Computed values

Compound & Space group & Case & Functional & Result & expt. \\
\hline
ZrPtS$_2$Se$_2$ & - & 2D sheet & DFT (r2SCAN) & lattice constant a 3.676 Å; lattice constant b 6.105 Å; mean distance to the nearest neighbour 2.470 Å; height between the outermost atoms 3.186 Å; shortest distance from Zr to its first shell of neighbours 2.459 Å; longest distance from Zr to its first shell of neighbours 2.828 Å & - \\
Mo$_3$Mn$_3$IrPt & Pm, monoclinic & (001)-plane biaxial strain: +4.5% & DFT (LDA) & lattice constant a 5.576 Å; lattice constant b 4.401 Å; lattice constant c 5.282 Å; density 12.62 g/cm³; mean distance to the nearest neighbour 2.524 Å; shortest distance from Mo to its first shell of neighbours 2.476 Å & - \\
ordered NbS$_{0.75}$Se$_{1.25}$ & P3m1, trigonal & (0001)-plane biaxial strain: -1.5% & PBE+D3(BJ) & lattice constant a 3.327 Å; lattice constant c 24.07 Å; density 6.210 g/cm³; mean distance to the nearest neighbour 2.518 Å; shortest distance from Nb to its first shell of neighbours 2.454 Å; longest distance from Nb to its first shell of neighbours 2.592 Å & - \\
Ge2BiSb3Te8 & Cm & +1.5% uniaxial strain along [010] & DFT (PBEsol) & lattice constant a 26.14 Å; lattice constant b 4.314 Å; lattice constant c 7.354 Å; density 6.996 g/cm³; mean distance to the nearest neighbour 2.966 Å; shortest distance from Sb to its first shell of neighbours 3.006 Å & - \\
InNbS$_2$Se$_2$ & Pm, monoclinic & -0.75% uniaxial deformation along [001] & PBE+D3(BJ) & lattice constant a 5.804 Å; lattice constant b 3.573 Å; lattice constant c 6.603 Å; density 5.215 g/cm³; mean distance to the nearest neighbour 2.520 Å; shortest distance from Se to its first shell of neighbours 2.645 Å & - \\
IrNi3Si4 & Pm & +1.5% biaxial strain in the (010) plane & DFT (r2SCAN) & lattice constant a 5.272 Å; lattice constant b 3.279 Å; lattice constant c 5.871 Å; density 7.866 g/cm³; mean distance to the nearest neighbour 2.310 Å; shortest distance from Si to its first shell of neighbours 2.273 Å & - \\
K$_5$MnO$_4$ & Pmn2$_1$, orthorhombic & - & PBE+U & lattice constant a 8.518 Å; lattice constant b 6.920 Å; lattice constant c 6.703 Å & - \\
K2NiF4-type Sr$_2$ZrO$_4$ & - & (001)-plane biaxial strain: -1.5% & DFT (r2SCAN) & lattice constant a 4.061 Å; lattice constant c 12.90 Å; density 5.157 g/cm³; mean distance to the nearest neighbour 2.167 Å; shortest distance from Zr to its first shell of neighbours 2.031 Å; longest distance from Zr to its first shell of neighbours 2.126 Å & - \\
Cr$_3$B$_4$ & Immm, orthorhombic & - & DFT (PBE) & lattice constant a 2.918 Å; lattice constant b 2.938 Å; lattice constant c 13.02 Å; density 5.928 g/cm³; mean distance to the nearest neighbour 1.925 Å; shortest distance from Cr to its first shell of neighbours 2.132 Å & a = 2.952, b = 2.986, c = 13.02 Å (diffraction, on the paper's own axes), density = 5.76 g/cm³ (orthorhombic) \\
CaCo3Pt4O12 & Im-3 & - & PBE+U & lattice constant a 7.625 Å & - \\
HgF2 & P42/mnm & - & PBE+D3(BJ) & lattice constant a 5.038 Å; density 7.548 g/cm³ & - \\
Ti4GaC2Bi & P-6m2 & +0.75% uniaxial strain along [0001] & DFT (PBE) & lattice constant a 3.184 Å; lattice constant c 13.71 Å; density 6.816 g/cm³; mean distance to the nearest neighbour 2.347 Å; shortest distance from Ga to its first shell of neighbours 2.872 Å; longest distance from Ga to its first shell of neighbours 3.184 Å & - \\